We ran vdW-DF-cx on Cs2MnF6 (caesium hexafluoromanganate(IV)) (P-3m1, no. 164) (+2% biaxial strain in the (0001) plane) and found that its net moment is 0.33 μB per atom.
When Bi2O2Se (bismuth oxyselenide) (I4/mmm, no. 139) is calculated with OFR2, the mean electron mass is 0.17 electron masses. When Bi2O2Se (I4/mmm) is measured, the electron mass is 0.37 m_e (along c).
When SiF4 (tetrafluorosilane) (C2/c, no. 15) (+2% biaxial strain in the (001) plane) is calculated with DD-r²SCANH, the calculated smallest direct gap is 15.53 eV.
When body-centered tetragonal niobium(IV) oxide (I41/a, no. 88) (at 1.5 GPa) is calculated with PET-MAD-S 1.6 (machine-learned potential), the volume is 11.6 Å³ per atom. Experiment gives NbO2 (I41/a) at ambient pressure a volume of 11.72 Å³/atom (diffraction).
When BaBiO3 (Pm-3m) is calculated with PBEsol+SOC, the density of states within about 0.2 eV of the Fermi level is 0.166 states/eV per atom.
When Fe3Pt (Cmmm, no. 65) (on the lattice of Fe3Ni) is calculated with DFT-LDA, the net moment is 1.64 μB per atom. When unstrained Fe3Pt (Cu3Au type, Pm-3m) is measured, the saturation moment per atom is 2.24 μB (0 K, ordered state).
When PbSiP2 (P3m1, no. 156) (-4.5% biaxial strain in the (0001) plane) is calculated with LAK, the calculated band gap is 0.00 eV.
When Ir8Ni (I4/mmm, no. 139) (-0.75% uniaxial strain along [100]) is calculated with DFT (PBEsol), the calculated band gap is 0.00 eV.